K3AuSe13 (P2/c): theory against experiment

Volume. Calculations give 28.71 Å³/atom with r2SCAN+rVV10. Experiment gives 29.25 Å³/atom (diffraction).